Simulation summary

cubic sodium niobate, under an applied pressure of 2 GPa by PET-OMat-S+D3(BJ) (machine-learned potential) (remark: without LO-TO splitting) -> ω_max(Γ) 543 cm^-1
SiC (space group P3m1) by DFT (r2SCAN) (remark: without LO-TO splitting) -> ω_max(Γ) 944 cm^-1; vs lab value: SiC (3-layer polytype, F-43m): highest zone-centre phonon = 795 cm⁻¹ (Raman)